Computed values

Calculations on R8 tin with GGA-PBE yield a volume per atom of 32.1 Å³ per atom. In the lab, Sn (I41/amd) shows a volume of 27.05 Å³/atom (diffraction).
With MACE-MPA-0 (machine-learned potential), we obtain for CsCaClI$_2$ [P4/mmm] an E$_f$ of -1.97 eV/atom.
With PET-OMAD-S (machine-learned potential), we obtain for LaAu [Pm-3m] an E$_f$ of -0.85 eV/atom.
With GGA-PBEsol, we obtain for a sheet of Re3S5Se (on the lattice of W3S5Se) a density of states within about 0.2 eV of the Fermi energy of 0.265 states/eV per atom.
With RPBE, we obtain for nickel (-2.25% strain applied along the [110] axis) a volume per atom of 11.1 Å³ per atom. When unstrained Ni (Fm-3m) is measured, the volume is 10.94 Å³/atom (diffraction).
With GGA-PBEsol, we obtain for spinel copper(II) gallate a lattice parameter along the a axis of 8.327 angstrom, a density ρ of 6.142 g/cm3 and an average nearest-neighbour interatomic distance of 1.972 angstrom. Experimentally, it has a = 8.31 Å (spinel) and a density of 6.17 g/cm³ (spinel, X-ray density).
With DFT-LDA, we obtain for Ca$_2$TiZrO$_6$ [P4/mmm] (remark: doubtful: it includes the strain energy of another functional's geometry) an E$_f$ of -3.44 eV/atom.
With HSE06@PBE, we obtain for CaSrO$_4$ [I422] (+1.5% strain applied along the [001] axis) a calculated smallest direct gap of 5.042 eV.
Calculations on In2AlP3 [P3m1] (+1.6% uniaxial strain along [0001], other dimensions held) with GFN1-xTB (tight binding) yield a strain energy of 2.274 meV/atom and a uniaxial stress (tension positive) of 1.855 GPa.
With AM05, we obtain for Hf$_2$VWMn$_4$ [R$\bar{3}$m] (cell parameters taken from Ti$_2$VWMn$_4$) a density of states within about 0.2 eV of the Fermi energy of 0.589 states/eV per atom.
Calculations on PdS [P42/mmc] with PET-OMat-S (machine-learned potential) yield a B$_0$ of 95 GPa.
Calculations on IrNiCu [P3m1] with r²SCAN yield a density of states within about 0.2 eV of the Fermi energy of 0.784 states/eV per atom, an avg. Fermi velocity v$_F$ of 3.863 10⁵ m/s, a DOS spin polarization near E$_F$ of -9.58 % and a maximum spin magnetic moment on a single atom of 0.708 μ_B.
Calculations on Zn$_5$S$_3$Se$_2$ [R3m] (+1.2% strain applied along the [1$\bar{1}$00] axis) with Stillinger-Weber (force field) yield a strain energy of 0.788 meV/atom and a uniaxial stress (tension positive) of 1.008 GPa.
With GGA-PBE, we obtain for chalcopyrite magnesium silicon nitride [I$\bar{4}$2d] (+0.75% (001) biaxial strain) a strain energy of 0.610 meV/atom and a mean in-plane normal stress in the tension-positive convention of 1.240 GPa.
Calculations on C2Si3 [Cm] (-1.2% uniaxial strain along [100]) with non-SCC DFTB (tight binding) yield a strain energy of 1.776 meV/atom and a uniaxial stress (tension positive) of -3.054 GPa.
Calculations on wurtzite gallium phosphide [P6$_3$mc] (+1.6% (10$\bar{1}$0) biaxial strain) with PBE0@PBE yield a calculated smallest direct gap of 2.656 eV. Experiment gives GaP (P63mc) a band gap of 2.19 eV (nanostructure, film, 10 K, photoluminescence excitation).